Computed values

Pb3SSe2 [P-3m1]
functional: PET-MAD-S 1.6 (machine-learned potential)
volume: 28.6 Å³/atom

Ru3LaB2 [P6/mmm]
functional: r2SCAN
volume: 13.6 Å³/atom
measured: volume 13.63 Å³/atom (diffraction)

Cu2Co7Y3 [R-3m]
functional: MACE-MPA-0 (machine-learned potential)
volume: 14.9 Å³/atom

Ba3SrSn2O8 [Amm2]
functional: PBEsol
volume: 15.9 Å³/atom

CuPtNi2Al2 [Amm2], +0.8% uniaxial strain along [001]
functional: HSE06
volume: 12.6 Å³/atom

ZnBa3As2O [P4/mmm], at 0.5 gigapascals
functional: PBEsol
volume: 31.7 Å³/atom

Ni5Ti [Cmmm], (001) in-plane biaxial strain of +1.5%
functional: r2SCAN+rVV10
volume: 11.1 Å³/atom

BiPb4SbBr2 [P2/m]
functional: r2SCAN
volume: 34.4 Å³/atom

NbW2MoSe8 [Imm2]
functional: r2SCAN+D3(BJ)
volume: 20.8 Å³/atom

Nb2MgS4 [Pnnm]
functional: PET-OMat-S (machine-learned potential)
volume: 18.3 Å³/atom

Mn2LuSi2 [I4/mmm]
functional: r2SCAN
volume: 15.3 Å³/atom

C12H18Cd2Cl4N6S2 [P-1]
functional: PET-OMat-S+D3(BJ) (machine-learned potential)
volume: 12.1 Å³/atom
measured: volume 12.17 Å³/atom (150 K, diffraction)

CBrAs [R3m]
functional: MACE-MPA-0+D3(BJ) (machine-learned potential)
volume: 35.6 Å³/atom

C12H12Br2Cl2AuN2 [P-1], +2.4% axial strain in the [100] direction
functional: r2SCAN+D3(BJ)
volume: 12.4 Å³/atom

Na5HCl4 [I4/mmm]
functional: PET-MAD-S 1.6 (machine-learned potential)
volume: 21.0 Å³/atom

C16H22Br6F2As2Sn [P-1]
functional: r2SCAN+D3(BJ)
volume: 13.6 Å³/atom